DFT results

Ce2Ge7Ir12 in #174 by r2SCAN -> mean atomic volume 16.1 Å³/atom
I2MgO6 in #4 by r2SCAN -> mean atomic volume 14.8 Å³/atom
InMn2Pd4Sb in #166 by r2SCAN -> mean atomic volume 16.4 Å³/atom
GeNiO6Te in #163 by r2SCAN+U+rVV10 -> mean atomic volume 10.5 Å³/atom
Ge4Mn4ThY in #123 by r2SCAN -> mean atomic volume 18.5 Å³/atom
Ba2NiO6U in #225 by r2SCAN -> mean atomic volume 14.5 Å³/atom
Ba16O48OsW7Zn8 in #225 by r2SCAN -> mean atomic volume 13.4 Å³/atom
Pd7Se2 in #14 by r2SCAN -> mean atomic volume 15.8 Å³/atom [experiment: volume 15.46 Å³/atom (diffraction)]